DFT results

[PET-OMat-S (machine-learned potential)] Ti2Co3Al3 (P-4m2): softest optical mode frequency at q = 0 (negative if unstable) = 106.7 cm⁻¹
[PET-OMat-S (machine-learned potential)] zinc-blende CdS (F-43m): volume per atom = 26.1 Å³/atom [measured: volume 24.81 Å³/atom (diffraction)]
[MACE-MPA-0 (machine-learned potential)] TiNbCo6 (P4/mmm, no. 123): polycrystalline shear modulus in the Voigt-Reuss-Hill approximation = 97.73 GPa, VRH Young's modulus = 253.2 GPa, single-crystal elastic constant C11 = 293.9 GPa, single-crystal elastic constant C12 = 163.4 GPa, single-crystal elastic constant C13 = 166.9 GPa, single-crystal elastic constant C33 = 273.8 GPa
[GW (G₀W₀@PBE)] rutile GeO2 (P42/mnm), -3% biaxial strain in the (001) plane, other dimensions held: computed energy gap = 3.99 eV [measured: unstrained GeO2 (rutile, P42/mnm): band gap 4.6 eV (single crystal, spectroscopic ellipsometry)]
[rev-vdW-DF2] HfCl3 (hafnium(III) chloride) (R-3, no. 148): volume per atom = 23.3 Å³/atom
[DFT-PBEsol] Zr2Si (dizirconium silicide) (I4/mcm, no. 140): computed energy gap = 0.00 eV [measured: band gap 0 eV (tetragonal, metallic, no gap)]
[RPBE] Rb3CrF6 (I4/mmm, no. 139) (remark: doubtful: it includes the strain energy of another functional's geometry): E_form = -2.63 eV atom⁻¹
[EAM (force field)] FeCoPtNi (Pmmm), -0.8% biaxial strain in the (010) plane: volume per atom = 11.7 Å³/atom
[PW91] ordered Hf0.5Ti0.5SSe, isolated sheet, uniaxial Δa/a0 = +1.5% at fixed transverse dimensions, with a the shortest lattice vector: electron affinity = 5.45 eV
[EAM (force field)] CoNiAl (P3m1, no. 156), -0.75% isotropic strain within the (10-10) plane: volume per atom = 11.6 Å³/atom
[CHGNet 0.3.0 (machine-learned potential)] Zn2As2O7 (C2/m): volume per atom = 12.4 Å³/atom [measured: Zn2As2O7 (C2/c): volume 12.13 Å³/atom (240 K, diffraction)]
[HSEsol] HfTi2Se6, isolated sheet, +2.4% in-plane uniaxial strain perpendicular to the shortest lattice vector (remark: doubtful: the step to a band edge, which was taken from another method's bands, may not hold here): computed Eg^dir = 0.685 eV
[DFT-PBE] B2Nb2SO7 (Cm), -3% biaxial strain in the (010) plane, other dimensions held: me* = 3.66 m_0
[DFT-PBEsol] CaCN2 (calcium carbodiimide) (R-3m, no. 166): hole effective mass mh* harmonically averaged over directions = 0.835 m_0
[DFT-PBEsol] CdZrO3 (cadmium zirconate) (R3c, no. 161), -1.5% uniaxial strain parallel to [1-100]: average strain perpendicular to the loading direction = 0.574 %
[PET-MAD-S 1.6 (machine-learned potential)] CuZr (Cmcm): volume per atom = 17.5 Å³/atom
[HSEsol] Na2TiF6 (P-3m1): computed Eg^dir = 6.768 eV
[PBE+D3(BJ)] ordered WS0.5Se1.5 (P3m1, no. 156), -0.5% uniaxial strain parallel to [1-100]: average strain perpendicular to the loading direction = 0.083 %
[SevenNet-0 (machine-learned potential)] CsMgBiH6 (P3m1) (remark: without LO-TO splitting): highest Γ-point phonon frequency = 1630 cm⁻¹
[revPBE] TiGeSi (F222, no. 22): volume per atom = 15.5 Å³/atom
[DFT-r2SCAN] ZrNBr (zirconium nitride bromide), isolated sheet: electron affinity = 4.57 eV
[DFT-HSE06] In5P3Bi2 (I-4m2, no. 119), in the unit cell of In5P3Sb2: computed energy gap = 0.00 eV
[DFT-PBEsol] ordered NbAs0.5P0.5 (Pc, no. 7), -1.5% isotropic strain within the (001) plane: lattice parameter along the a axis = 4.711 Å, length of lattice vector b = 9.412 Å, unit-cell parameter c = 6.271 Å, volumetric mass density = 7.521 g/cm^3, avg. NN distance rNN = 2.509 Å, shortest As–neighbor distance in the first coordination shell = 2.543 Å
[CHGNet 0.3.0 (machine-learned potential)] 4H-SrMnO3 (P63/mmc), +0.8% uniaxial strain along [1-100] (remark: not the ground state): volume per atom = 12.3 Å³/atom [measured: unstrained SrMnO3 (P63/mmc): volume 11.64 Å³/atom (diffraction)]
[PBEsol+D3] cubic perovskite lead metagermanate: volume per atom = 11.3 Å³/atom [measured: PbGeO3 (R-3): volume 17.08 Å³/atom (293 K, diffraction)]
[DFT-r2SCAN] MoRu (P-6m2, no. 187), P = 7.5 GPa: volume per atom = 14.2 Å³/atom
[SevenNet-0 (machine-learned potential)] Ru2CoNi (P-6m2): single-crystal elastic constant C44 = 53.93 GPa, Poisson's ratio (Voigt–Reuss–Hill average) = 0.391, polycrystalline longitudinal sound velocity = 5.373 km s⁻¹, polycrystalline shear wave velocity = 2.275 km s⁻¹, Debye temperature from elastic constants = 330.1 K
[DFT-PBEsol] Ru2Pt (R32, no. 155): N(E) within ~0.2 eV of EF = 1.069 states/eV per atom
[DFT (LDA)] HfGe2SiO8 (Pmmm, no. 47): hole effective mass mh* harmonically averaged over directions = 1.764 m_0
[PET-MAD-S 1.6+D3(BJ) (machine-learned potential)] Ga3AlAsSb3 (R3m), +3% biaxial strain in the (0001) plane, other dimensions held: E_strain = 20.17 meV per atom, half-trace of the in-plane stress tensor (compression negative) = 3.729 GPa
[DFT-PBEsol] CaLuB6C6 (R3m, no. 160): E_form = -0.04 eV atom⁻¹
[PET-MAD-S 1.6 (machine-learned potential)] GaAl2N3 (I-4m2, no. 119): softest optical mode frequency at q = 0 (negative if unstable) = 220.3 cm⁻¹